DFT results

Crystal; Symmetry; Case; Method; Remark; Result; observed
Rb₂W₂O₇; C2/c; -; DD-r2SCANH with spin-orbit coupling; -; computed electronic band gap 8.28 eV; -
NaAgSc2O4; P2/m; -; r2SCAN+rVV10, without spin-orbit coupling, averaged at 300 K, over all directions; -; avg. m_h* 1.02 m0; -
TaW₄C₅; P6₃/mmc; -; r2SCAN meta-GGA; -; volume 10.5 Å³ per atom; -
La₂BC; P2₁/m; -; r2SCAN meta-GGA; -; volume 24.0 Å³ per atom; -
Cu7Al2O10; C2/m; (100) surface; DFT (PBEsol); -; surface energy 0.58 J/m2; -
LiB₈N₈; P3m1; -; r2SCAN+D4; -; net magnetic moment μ 0.00 μB per atom; -
(102)-oriented ScTe₃ surface; P2₁/m; -; vdW-DF-cx; perhaps lowered by a distortion; surface energy 0.35 J/m2; -
ScGe2VSe6; Fdd2; (111) surface; RPBE; relaxed again to an a axis 11% longer than its try's; "hydrogen adsorption energy calculated with the RPBE functional 0.03 eV; adsorption energy of OH calculated with the RPBE functional -0.05 eV; difference in adsorption energy (H minus OH) calculated with the RPBE functional 0.08 eV"; -
Rb₂NaLiCa₄I₁₂; P2₁/c; -; r2SCAN+rVV10; -; "ρ 3.91 g/cc; formation energy with respect to competing phases 15 meV/atom; cohesive energy E_c 3.27 eV per atom"; -
Cs₃K(SO₄)Te; R3m; -; HSE06 hybrid DFT; -; volume 34.0 Å³ per atom; -
Ca₄Sc₇HfZr₄AsS₂₃; P1; -; r2SCAN meta-GGA; -; ion-clamped dielectric constant (r²SCAN) 6.58; -
KLiCdTe₂; Cmc2₁; interstitial H (Hᵢ); r2SCAN+rVV10; -; "binding energy (BE) of one additional H atom -1.77 eV; ΔV on adding one H atom 4.6 Å3; difference in total cell magnetic moment (with minus without one interstitial H atom) 1 Bohr magnetons"; -
(011)-oriented Ir₂Te₃Se₃ surface; Fdd2; -; r2SCAN+rVV10; may be polar; surface energy 0.83 J/m2; -
MgScTi₂CN₃; R3m; -; r2SCAN meta-GGA; -; "ρ 4.42 g/cc; formation energy with respect to competing phases 111 meV/atom; cohesive energy E_c 6.10 eV per atom; Fermi-level density of states 0.11 per eV per atom"; -
Pb₂Cu₂S₂F₃; P4/nmm; -; r2SCAN meta-GGA; -; E_form -1.39 eV per atom; -
La3SbN; Pnma; -; r2SCAN meta-GGA; -; E_form -1.23 eV per atom; -
LiNO₃; P4₃32; -; r2SCAN+rVV10; -; volume 16.3 Å³ per atom; -
Sc₂Pt₂SnTe; P4̄m2; -; RPBE; −0.43 eV and −0.03 eV on other faces; hydrogen adsorption energy calculated with the RPBE functional -0.42 eV; -
Sr2Bi2O2S3; C2/m; -; r2SCAN meta-GGA; -; E_form -1.72 eV per atom; -
Zr₃₂N₄₃; P1̄; interstitial H (Hᵢ); r2SCAN meta-GGA; -; "binding energy (BE) of one additional H atom 2.04 eV; ΔV on adding one H atom 2.9 Å3; difference in total cell magnetic moment (with minus without one interstitial H atom) 0.00 Bohr magnetons"; -
TiVO₄; I4̄; -; r2SCAN+U; -; E_form -2.86 eV per atom; -
(111)-oriented Y₂RuAl surface; Fm3̄m; -; r2SCAN meta-GGA; -; surface energy 1.21 J/m2; -
(0001)-oriented Mg₃₂InBi₂₆ surface; P3̄1m; slab: large; r2SCAN meta-GGA; -; NH₃ adsorption energy (r2SCAN) -0.43 eV; -
Cs₃Cu₈Sb₄; C2/m; -; vdW-DF3-opt2; -; E_form -0.13 eV per atom; -
Sc7In3S12; P-1; -; r2SCAN+rVV10; -; net magnetic moment μ 0.00 μB per atom; -
Gd2Mn2O7; P21; (001) surface; r2SCAN meta-GGA; -; surface energy 0.93 J/m2; -
YSF; P2₁3; -; r2SCAN meta-GGA; -; volume 18.9 Å³ per atom; YSF (P63/mmc): volume = 19.88 Å³/atom (diffraction)
Ni₂Si; P6̄2m; -; r2SCAN meta-GGA; -; net magnetic moment μ 0.00 μB per atom; -
B₂O₃; Cmcm; -; r2SCAN meta-GGA; -; E_form -2.51 eV per atom; B2O3 (phase not stated): formation enthalpy = -1272.8 kJ/mol, or -2.6383 eV/atom (298 K)
Zn3(BO3)2; Pnnm; -; r2SCAN meta-GGA; -; volume 9.5 Å³ per atom; Zn3(BO3)2 (Cc): volume = 11.16 Å³/atom (diffraction)
(001)-oriented In₅O₅(OH)Cl₄ surface; P2₁/m; -; r2SCAN+rVV10; -; "E_vac − E_CBM (semilocal DFT) 5.59 eV; semi-local DFT ionization potential (IP) 7.94 eV"; -
Ta₂S; P4/nmm; -; r2SCAN meta-GGA; -; volume 17.4 Å³ per atom; Ta2S (Pbcm): volume = 17.35 Å³/atom (diffraction)